Computed values

Al3Ni2 (R-3m)
functional: SevenNet-l3i5 (machine-learned potential)
volume per atom: 14 Å³ per atom

SrCd2As2 (P-3m1), +2% [1-100] uniaxial strain
functional: DFT (PBEsol)
volume per atom: 25 Å³ per atom

Bi2SbSe3 (P-3m1)
functional: DFT (r2SCAN)
volume per atom: 27 Å³ per atom

Ru6GeAs (R-3m)
functional: DFT (PBEsol)
volume per atom: 14 Å³ per atom

ordered Hf0.5Zr0.5O2 (C2/c)
functional: MACE-MPA-0 (machine-learned potential)
volume per atom: 12 Å³ per atom

TiCoIrAl (Pmmm), biaxial ε∥ = +2%, (010) plane
functional: DFT (PBE)
volume per atom: 14 Å³ per atom

MgCdS2 (R3m)
functional: DFT (PBE)
volume per atom: 25 Å³ per atom

normal spinel Zn2SnO4 (Fd-3m)
functional: rigid-ion Morse (force field)
volume per atom: 11 Å³ per atom

LaRh2As2 (P4/nmm), biaxial ε∥ = -1.5%, (001) plane
functional: PET-OMAD-S (machine-learned potential)
volume per atom: 18 Å³ per atom

BaCa2PbSe (P4/mmm)
functional: DFT (PBE)
volume per atom: 38 Å³ per atom

Ba2ZnAs2 (Ibam)
functional: PET-MAD-S 1.6+D3(BJ) (machine-learned potential)
volume per atom: 30 Å³ per atom
measured: volume 30.14 Å³/atom (200 K, diffraction)

TaPt2Te6 (C2/m), at 1.5 GPa
functional: DFT (LDA)
volume per atom: 25 Å³ per atom

ordered W0.6Mo0.4Si2 (Fmmm), +3% [100] uniaxial strain
functional: PET-MAD-S 1.6 (machine-learned potential)
volume per atom: 14 Å³ per atom

KCeIrO4 (I4mm)
functional: DFT (PBEsol)
volume per atom: 13 Å³ per atom

ordered HgSe0.5Te0.5 (R3m), biaxial ε∥ = +1%, (10-10) plane
functional: Stillinger-Weber (force field)
volume per atom: 31 Å³ per atom

ScYAl2O6 (Imm2)
functional: DFT (r2SCAN)
volume per atom: 10 Å³ per atom